GaYF6 (space group R-3, rhombohedral), on the lattice of InGaF6 by HSE06 hybrid DFT -> calculated minimum direct band gap 9.572 eV
Zn5Cd2Se7 (space group R3m, rhombohedral), on the lattice of Cd2Zn5S7 by HSE06 hybrid DFT -> calculated minimum direct band gap 2.220 eV
SrLiP (space group R-3m, rhombohedral) by evGW@r2SCAN -> calculated minimum direct band gap 2.308 eV
Sr2OTe (space group P4/nmm), on the lattice of Ba2OTe by r2SCAN+D4 -> calculated minimum direct band gap 2.585 eV
α-quartz GeO2 (space group P3121), +3% biaxial strain in the (0001) plane by r2SCAN meta-GGA -> calculated minimum direct band gap 4.227 eV [observed: unstrained GeO2 (hexagonal, quartz type, P3121): band gap 6.6 eV]
AgH4WNS4 (space group I-4, tetragonal) by vdW-DF2 -> calculated minimum direct band gap 1.738 eV
BeBa2N2 (space group I4/mmm, tetragonal), +0.75% uniaxial strain along [100] by DD-RSH-CAM+SOC -> calculated minimum direct band gap 2.088 eV
NaAlS2 (space group C2), on the lattice of NaAlSe2 by HSE06 hybrid DFT -> calculated minimum direct band gap 4.166 eV
Al6P2AsSb3 (space group P3m1, trigonal), +1.5% biaxial strain in the (11-20) plane by optB88-vdW -> calculated minimum direct band gap 0.187 eV
CdZn2S3 (space group Imm2) by HSE06 hybrid DFT -> calculated minimum direct band gap 2.876 eV
InCsH4 (space group F-43m, cubic) by r2SCAN meta-GGA -> calculated minimum direct band gap 4.760 eV
rhombohedral double perovskite TaBiBa2O6, at 20 GPa by revTPSS -> calculated minimum direct band gap 2.126 eV [observed: TaBiBa2O6 (R-3): band gap 3.2 eV (film, 40 nm, optical absorption)]
MgRbSbI6 (space group P312, trigonal), at 2 GPa by r2SCAN meta-GGA -> calculated minimum direct band gap 2.571 eV
Cs6Te2SeS (space group P3), on the lattice of Fr6Te2SeS by DD-PBE0 -> calculated minimum direct band gap 3.667 eV
Zn3HgSeTe3 (space group R3m, rhombohedral), at 3 GPa by GW (G₀W₀@r2SCAN) -> calculated minimum direct band gap 0.817 eV
magnesium nitride (Mg3N2) (space group R-3c, rhombohedral), +0.5% uniaxial strain along [0001] by r2SCAN meta-GGA -> calculated minimum direct band gap 1.840 eV [observed: unstrained Mg3N2 (Ia-3): band gap 2.8 eV]
tetragonal lanthanum vanadate, +2% uniaxial strain along [001] by HSE06 hybrid DFT -> calculated minimum direct band gap 4.532 eV
ordered Mg0.5Zn0.5Se (space group R-3m, rhombohedral), -3.6% biaxial strain in the (10-10) plane by mBJ -> calculated minimum direct band gap 1.733 eV
magnesium orthosilicate (Mg2SiO4) (space group P-3m1, trigonal), +2.4% uniaxial strain along [11-20] by vdW-DF2 -> calculated minimum direct band gap 4.458 eV [observed: unstrained Mg2SiO4 (forsterite, Pnma): band gap 8.4 eV (single crystal)]
ordered Ga0.75Al0.25Sb (space group Amm2, orthorhombic), -1.2% uniaxial strain along [001] by mBJ -> calculated minimum direct band gap 0.858 eV
HgPdTl2I6 (space group C2/m, monoclinic) by PBEsol0 -> calculated minimum direct band gap 2.805 eV
ordered MgS0.2Se0.8 (space group Immm, orthorhombic), at 6 GPa by HSE06 hybrid DFT -> calculated minimum direct band gap 2.871 eV
ordered Cd0.75Zn0.25Te (space group Amm2, orthorhombic), -1.5% uniaxial strain along [100] by DFT-LDA -> calculated minimum direct band gap 0.402 eV
RbS3Br (space group R3m, rhombohedral) by DFT-LDA -> calculated minimum direct band gap 1.268 eV
CuCN (space group P6mm), on the lattice of AuCN by r2SCAN+D3(BJ) -> calculated minimum direct band gap 1.886 eV
K3TaO8 (space group I-42m), on the lattice of Rb3TaO8 by PBE0@PBE -> calculated minimum direct band gap 6.349 eV
PbTl2HgCl4 (space group C2/m, monoclinic) by GW (G₀W₀@HSE06) -> calculated minimum direct band gap 4.039 eV
SnAlAgS4 (space group I-4, tetragonal), +1.6% biaxial strain in the (001) plane, other dimensions held by GLLB-SC -> calculated minimum direct band gap 3.175 eV
AgCsPo (space group P4/nmm, tetragonal), +3% biaxial strain in the (001) plane by CAM-B3LYP+SOC -> calculated minimum direct band gap 2.449 eV, strain energy 5.629 meV/atom, mean in-plane normal stress in the tension-positive convention 0.743 GPa
NbCuO3 (space group C2/m, monoclinic), +1.5% biaxial strain in the (100) plane by DD-RSH-CAM -> calculated minimum direct band gap 3.130 eV [observed: unstrained NbCuO3 (C2/m): smallest direct gap 2.09 eV (powder, diffuse reflectance)]
PbSi5C6 (space group Pmm2, orthorhombic) by r2SCAN meta-GGA -> calculated minimum direct band gap 1.048 eV
HfSnO4 (space group Cmmm), -4.5% biaxial strain in the (001) plane, other dimensions held by GLLB-SC -> calculated minimum direct band gap 5.832 eV